DFT results

| Crystal | Symmetry | Case | Functional | Remark | Result | experimental value |
|---|---|---|---|---|---|---|
| C2H18CdN2O12S2 | P-1 | at 0.5 GPa | HSE06+D3(BJ) | - | calculated minimum direct band gap 6.650 eV | - |
| PSb2Te4 | R-3m, no. 166 | - | LDA | - | B0 52 GPa | - |
| ZrMoSi | I4/mmm, no. 139 | - | r2SCAN | - | elastic constant C33 332.5 GPa; elastic constant C44 87.51 GPa; polycrystalline Poisson's ratio ν (Hill average) 0.371 | - |
| SrTaAsO6 | P312, no. 149 | - | HSE06 | - | ρ_calc 5.982 g/cm³; mean nearest-neighbor separation 1.935 Å; unit-cell parameter a 5.124 Å; c-axis length 5.366 Å; avg. NN distance at the As site (6 neighbors) 1.839 Å | - |
| Pb5SnS6 | P2/m, no. 10 | at p = 3 GPa | PET-MAD-S 1.6 (machine-learned potential) | - | V/N 25.2 Å³/atom | - |
| Fe2Rh3Ge | P-3m1 | - | LDA | - | V/N 12.8 Å³/atom | - |
| Hf2Ni3CuAl2 | P3m1, no. 156 | at p = 9 GPa | HSE06 | - | D(E) averaged from about 0.2 eV below to about 0.2 eV above EF 0.236 states/eV per atom | - |
| C12H16CdN2Se8 | C2/m, no. 12 | - | PBEsol+D3 | doubtful: it includes the strain energy of another functional's geometry | enthalpy of formation 0.12 eV/atom | - |
| Pb2Ti4O9F2 | C2/m | +1% biaxial strain in the (010) plane | PBE0 | - | calculated energy gap 4.49 eV | unstrained Pb2Ti4O9F2 (C2/m): optical gap 3.0 eV (at an unstated temperature, by diffuse reflectance spectroscopy) |
| Fe2Pd3Ni3 | Pmmm | -3% biaxial strain in the (001) plane, other dimensions held | vdW-DF | - | magnetic moment 1.12 Bohr magnetons per atom | - |
| V7Mn | I4/mmm, no. 139 | - | HSE06 | without LO-TO splitting | highest phonon wavenumber at q = 0 (without LO–TO splitting) 315 cm-1 | - |
| CsMg3CdAs3 | Pmm2, no. 25 | - | r²SCAN+D3(BJ) | - | hole effective mass (harmonic mean over directions) 1.294 m_e | - |
| LiMgLa2Ru2Si4 | C222, no. 21 | - | HSE06 | doubtful: it includes the strain energy of another functional's geometry | enthalpy of formation -0.60 eV/atom | - |
| W5Rh | P4/mmm, no. 123 | - | SevenNet-0 (machine-learned potential) | - | B0 338 GPa | - |
| La6GdSe8 | Fm-3m, no. 225 | biaxial ε∥ = -2.4%, (001) plane | PET-OMat-S (machine-learned potential) | - | V/N 28.7 Å³/atom | - |
| magnesium pyrophosphate (Mg2P2O7) | P21/c, no. 14 | - | r2SCAN | - | avg. NN distance at the Mg site (6 neighbors) 2.105 Å | - |